First-principles data

Calculations on BaPbZr2O6 (#107) (biaxially strained by +1.6% in the (001) plane) with GGA-PBEsol yield an elastic strain energy of 6.062 meV/atom and a mean in-plane normal stress in the tension-positive convention of 4.446 GPa.
Calculations on ZrTaNbVC4 (#160) with PET-OMat-S (machine-learned potential) (remark: without LO-TO splitting) yield a highest phonon wavenumber at q = 0 (without LO–TO splitting) of 661 cm^-1.
With r²SCAN, we obtain for zinc-blende AlAs (#216) (biaxially strained by -1.6% in the (110) plane) a harmonic average of the effective mass of holes over crystal directions of 0.274 m0, an elastic strain energy of 6.116 meV/atom and a mean in-plane normal stress in the tension-positive convention of -2.670 GPa.
With PET-OMat-S (machine-learned potential), we obtain for TaZr2P3 (#139) an elastic constant C44 of 42.71 GPa, a polycrystalline Poisson's ratio ν (Hill average) of 0.294, a longitudinal sound speed in the polycrystalline material of 5.810 km s⁻¹, a transverse sound velocity vt of the polycrystalline aggregate of 3.137 km s⁻¹ and a θD from the mean sound velocity of 400.3 K.
With GGA-PBEsol, we obtain for B2 TiAl (Pm-3m) a theoretical density of 3.953 g cm⁻³, an average distance from each atom to its closest neighbor of 2.733 Å, an a-axis lattice constant of 3.156 Å and a mean bond length between the Ti site and its 8 nearest neighbours of 2.733 Å. In the lab, TiAl (P4/mmm) shows a density of 3.8 g/cm³ (stoichiometric binary).
Calculations on MnFeCo2 (#35) with PET-OMat-S (machine-learned potential) yield a formation energy of 0.1 eV/atom.
With RPBE, we obtain for AlB2-type NbB2 (P6/mmm) (remark: doubtful: it includes the strain energy of another functional's geometry) a formation energy of -0.7 eV/atom. Experimentally, it has a formation enthalpy of -59 kcal/mol (298 K).
Calculations on a nanosheet of InSbSe2Te (in the BiSbSe2Te lattice) with LDA (remark: doubtful) yield a VBM depth below vacuum of 5.6 eV.
With GGA-PBE, we obtain for NaH6TeO6F (#146) (remark: doubtful) a harmonic average of the effective mass of holes over crystal directions of 6.364 m0.
With HSE, we obtain for a nanosheet of InGaSe2 a calculated bandgap energy of 2.6 eV.
Calculations on cubic BaZrO3 (Pm-3m) (-1.2% uniaxial strain along [001]) with PBE0@PBE yield a calculated minimum direct band gap of 5.938 eV. In experiments on unstrained BaZrO3 (cubic perovskite, Pm-3m), the smallest direct gap is 4.89 eV (UV-visible transmittance).
With r²SCAN, we obtain for MoWO6 (#99) (biaxially strained by +1.5% in the (001) plane) (remark: doubtful) an elastic strain energy of 8.388 meV/atom.